First-principles data

Q: What does DFT-PBE give for ilmenite-type magnesium titanate?
A: The mean atomic volume is 10.5 Å³/atom.
In experiments on MgTiO3 (R-3), the volume is 10.25 Å³/atom (diffraction).

Task: estimate the DFT-PBEsol result for rock salt lead telluride (ε_biax = +0.5% in the (001) plane).
Answer: mean atomic volume 33.8 Å³/atom
Experiment gives unstrained PbTe (Fm-3m) a volume of 33.90 Å³/atom (diffraction).